Simulation summary

According to HSE06, BeZnTeSe (Pmc21) has a calculated band gap of 2.53 eV.

According to HISS+SOC, AuCuHgGeS4 (I-4) has a calculated band gap of 1.21 eV.

At the r2SCAN level, Al₃GaSnSb₂Te (Cm) shows a calculated band gap of 1.02 eV.

According to PBEsol, AlGa2SbO7 (Cm) has a calculated band gap of 1.79 eV.

At the r2SCAN+SOC level, HfTiMoNi (P4mm) shows a calculated band gap of 0.00 eV.

According to HSE06, bismuth oxyselenide (Bi₂O₂Se) (I4/mmm) (uniaxial [100] strain of +1%, laterally clamped) has a calculated band gap of 0.97 eV.

According to DD-r2SCANH, MgZn2S2Te (Imm2) (-0.8% uniaxial strain along [100]) has a calculated band gap of 2.47 eV.

When SrS (Fm-3m) is measured, the band gap is 4.1 eV. At the evGW0@PBEsol level, strontium sulphide (SrS) (R3m) shows a calculated band gap of 4.09 eV.

According to GW (G0W0@r2SCAN), Ga2AlPAs2 (P3m1) (+0.75% biaxial strain in the (0001) plane) has a calculated band gap of 1.98 eV.

In the lab, unstrained WO3 (monoclinic, P21/c) shows a band gap of 2.8 eV. According to r2SCAN, tungstic oxide (WO₃) (P2₁/c) ([001]–[010] shear strain: +3.6%) (remark: doubtful: two programs disagree under PBEsol) has a calculated band gap of 2.28 eV.

According to MS-PBEl, AgIn (Amm2) has a calculated band gap of 0.00 eV.

Experimentally, unstrained RuGe (B20 cubic, P213) has a band gap of 0.15 eV (ceramic, electrical resistivity). At the HSE06 level, RuGe (P6/mmm) (lattice fixed to that of FeGe) shows a calculated band gap of 0.00 eV.

According to HSE06, LuScB₂O₆ (R-3) has a calculated band gap of 6.59 eV.

Experiment gives unstrained MgSiO3 (enstatite, Pbca) a band gap of 8.8 eV (300 K, normal-incidence specular reflectance). According to WC, magnesium metasilicate post-perovskite (under uniaxial strain of -1% in the [010] direction) has a calculated band gap of 4.87 eV.

At the HSE06 level, Fe₃SnAl₂ (P4/mmm) shows a calculated band gap of 0.00 eV.

At the PBEsol level, Ga₅Al₃P₅As₃ (P3m1) shows a calculated band gap of 1.02 eV.

Measurements on unstrained ZnSe (F-43m) find a band gap of 2.67 eV (300 K, direct). According to HSEsol, zinc-blende ZnSe (F-43m) (+3.6% shear strain between [110] and [001]) has a calculated band gap of 2.16 eV.

According to HSE06, CaPdZnGe (R3m) has a calculated band gap of 0.00 eV.

According to HSE06, Ba2HfPtO6 (Fm-3m) has a calculated band gap of 3.30 eV.

At the vdW-DF-cx level, ordered Si₀.₁Ge₀.₉ (I-4m2) shows a calculated band gap of 0.00 eV.

According to LC-ωPBE, Ga₂TaBiO₈ (Cmmm) (lattice fixed to that of Ga₂TaSbO₈) has a calculated band gap of 7.62 eV.

At the r2SCAN+D3(BJ) level, HgSbP (P3m1) shows a calculated band gap of 0.00 eV.

According to r2SCAN, In₅GaAsP₃Sb₂ (P1) has a calculated band gap of 0.27 eV.

According to r2SCAN, Pd₂NiIn₄ (R-3m) (lattice fixed to that of Pd₂NiSn₄) has a calculated band gap of 0.00 eV.